hexagonal K2Se2 (dipotassium diselenide) (space group P-62m, No. 189) / DFT-HSE06 / calculated Eg (direct) 2.23 eV
rhombohedral Mg3S2F2 (space group R-3m, No. 166) / DFT-PBE / ΔHf -1.9 eV per atom
hexagonal GaMgYb (space group P-62m, No. 189) / DFT-r2SCAN / volume per atom 23 Å³/atom
orthorhombic TaTlCs2S4 (space group P2_12_12, No. 18) / DFT-HSE06 / calculated band gap 3.4 eV
trigonal MnSe (manganese monoselenide) (space group P-3m1, No. 164) / DFT-HSE06 / calculated Eg (direct) 2.75 eV [measured: MnSe (F-43m): band gap = 3.4 eV (film)]
triclinic NaFePO5H (space group P-1, No. 2) / r2SCAN+U / ΔHf -2.1 eV per atom
orthorhombic ReO3 (rhenium(VI) oxide) (space group Pmmm, No. 47) / DFT-PBEsol / magnetization M 0.0 μB/atom
orthorhombic Li2SiO3 (dilithium metasilicate) (space group Cmc2_1, No. 36), start: r²SCAN / G₀W₀@r2SCAN / minimum direct gap from r²SCAN-based G₀W₀ 9.35 eV / Eg,dir − Eg (G0W0 on r2SCAN) 0.36 eV
tetragonal Ga2CoMn (space group I4/mmm, No. 139) / DFT-r2SCAN / volume per atom 13 Å³/atom [measured: Ga2CoMn (Fm-3m): volume = 12.47 Å³/atom (diffraction)]
Li4Pt5O12 (space group C2/c) / DFT-r2SCAN / calculated band gap 1.4 eV
La2HfO2N2 (space group I4/mmm) / DFT-PBE / volume per atom 16 Å³/atom
cubic Rh3YC (space group Pm-3m, No. 221) / DFT-PBE / density 9.37 g/cc / energy relative to competing phases -52 meV atom⁻¹ / cohesive energy Ec 6.35 eV per atom / density of states at the Fermi energy 0.10 per eV per atom
InBr (space group Pm-3m) / r2SCAN+rVV10 / density 5.35 g/cc / energy relative to competing phases 47 meV atom⁻¹ / cohesive energy Ec 2.76 eV per atom [measured: InBr (orthorhombic, Cmcm): density = 4.96 g/cm³ (298 K)]
BaZnOS (space group Cmcm) / r2SCAN+rVV10 / ΔHf -2.1 eV per atom
SrLa3MgAlO8 (space group Amm2) / DFT-r2SCAN / density 6.17 g/cc / energy relative to competing phases 3 meV atom⁻¹ / cohesive energy Ec 6.43 eV per atom
Pd2IBrCl2 (space group Pc) / DFT-r2SCAN / ΔHf -0.5 eV per atom
cubic Be2Mn (space group Fd-3m, No. 227) / DFT-PBE / ΔHf -0.2 eV per atom
orthorhombic EuO2C2N2 (space group Fdd2, No. 43) / DFT-r2SCAN / magnetization M 1.0 μB/atom
tetragonal Au2K4O (space group I4/mmm, No. 139) / DFT-HSE06 / calculated band gap 1.7 eV
NbSeI3 (space group C2/c) / r2SCAN+D4 / magnetization M 0.0 μB/atom
triclinic Cr5F12 (space group P-1, No. 2) / DFT-r2SCAN / volume per atom 13 Å³/atom
NaLaVO4 (space group Cmcm) / r2SCAN+U / volume per atom 13 Å³/atom
monoclinic SnCdLu2O6 (space group Cm, No. 8) / r2SCANh / calculated band gap 3.5 eV
Rb3Mg2PbBi3 (space group P2/c) / r2SCAN+rVV10 / magnetization M 0.0 μB/atom